Simulation summary

hexagonal CrSi₂, [0001] axis strained uniaxially by -2.4%; r²SCAN; mean transverse strain: 0.554 %
Hf3Se2 in I4/mmm; r2SCAN+D3(BJ); density of states within about 0.2 eV of the Fermi level: 0.290 states/eV per atom
Hf₄Pt₃NiGe₄ in #160; r²SCAN; lowest optical phonon at the zone centre (negative if imaginary): 50.49 cm⁻¹; mean lattice thermal conductivity at 300 K: 11.42 W/(m K); lattice thermal conductivity across the c axis at 300 K: 12.81 W/(m K); lattice thermal conductivity along the c axis at 300 K: 8.626 W/(m K); mean lattice thermal conductivity at 300 K with a single isotope of each element: 11.60 W/(m K)
In3AlP2As2 in P3m1, -4.5% uniaxial strain along [1-100], other dimensions held; r²SCAN; energy relative to the unstrained cell: 19.32 meV/atom; uniaxial stress, positive in tension: -5.466 GPa
TeSnO₄ in #198; HSE06; mean electron effective mass: 0.82 m_e
YVO4 in I41/amd; DD-RSH-CAM; calculated band gap: 5.96 eV; vs experiment: optical gap 3.7 eV (powder, 295 K, inflection point of the photoluminescence excitation edge)
Al₂Ga₂P₂AsSb in #25; HSE06; highest zone-centre vibration of the computed cell: 415.8 cm⁻¹; energy of mixing from Ga4P2AsSb and Al4P2AsSb in the Pmm2 structure: 2.982 meV/atom
Cs₂SrMnI₆ in #225; TASK (remark: doubtful); mean electron effective mass: 1.98 m_e